| formula | space group | theory | volume per atom [A^3/atom] | experiment |
|---|---|---|---|---|
| tetragonal Nb4Al | I4/mmm | r2SCAN | 17.5 | - |
| trigonal OsReCl6 | P-31m | r2SCAN+rVV10 | 23.2 | - |
| LiSn2As2 | R-3m | r2SCAN | 23.8 | - |
| rhombohedral YAuSn | R3m | r2SCAN+rVV10 | 24.3 | YAuSn (P63mc): volume = 22.87 Å³/atom (diffraction) |
| orthorhombic Ba2Cu5O6Br2 | Imm2 | r2SCAN+rVV10 | 19.4 | - |
| KNa4Au | I4/mcm | r2SCAN | 39.2 | - |
| Na2CrO4 | Fd-3m | r2SCAN | 12.3 | Na2CrO4 (Cmcm): volume = 13.84 Å³/atom (diffraction) |
| Ir2MnGe | I4/mmm | r2SCAN | 14.0 | - |